Simulation summary

With PBEsol, at 300 K with vibrations, we obtain for Ti3Mo2Si3B (P63/mcm) a PBEsol volume at room temperature including vibrational effects of 13.53 A^3/atom.
Calculations on AlMoSi (P3<sub>2</sub>12, no. 153) with PBEsol, at 300 K with vibrations yield a PBEsol volume at room temperature including vibrational effects of 14.18 A^3/atom.
Calculations on BaSi<sub>8</sub> (P-3m1, no. 164) with PBEsol, at 300 K with vibrations yield a PBEsol volume at room temperature including vibrational effects of 21.87 A^3/atom.
With PBEsol, at 300 K with vibrations, we obtain for ZnBaGe (P6<sub>3</sub>/mmc, no. 194) a PBEsol volume at room temperature including vibrational effects of 27.02 A^3/atom. In experiments on it, the volume is 27.68 Å³/atom (diffraction).
With PBEsol, at 300 K with vibrations, we obtain for Cs2Mo3As3 (P-6m2) a PBEsol volume at room temperature including vibrational effects of 27.83 A^3/atom.
With PBEsol, at 300 K with vibrations, we obtain for BiLi<sub>2</sub>Se<sub>2</sub>Br (R3m, no. 160) a PBEsol volume at room temperature including vibrational effects of 25.98 A^3/atom.
Calculations on AlCuSc (P-62m, no. 189) with PBEsol, at 300 K with vibrations yield a PBEsol volume at room temperature including vibrational effects of 16.40 A^3/atom.
Calculations on La<sub>4</sub>Ge<sub>3</sub> (I-43d, no. 220) with PBEsol, at 300 K with vibrations yield a PBEsol volume at room temperature including vibrational effects of 28.33 A^3/atom.
With PBEsol, at 300 K with vibrations, we obtain for orthorhombic SnAg<sub>3</sub> a PBEsol volume at room temperature including vibrational effects of 18.51 A^3/atom. Experimentally, it has a volume of 18.49 Å³/atom (diffraction).
With PBEsol, at 300 K with vibrations, we obtain for AlZn<sub>2</sub> (Cmmm, no. 65) a PBEsol volume at room temperature including vibrational effects of 15.29 A^3/atom.
With PBEsol, at 300 K with vibrations, we obtain for NaZr2NbN4 (Cmmm) a PBEsol volume at room temperature including vibrational effects of 11.61 A^3/atom.
With PBEsol, at 300 K with vibrations, we obtain for GaFe<sub>4</sub>B<sub>4</sub> (Immm, no. 71) a PBEsol volume at room temperature including vibrational effects of 8.49 A^3/atom.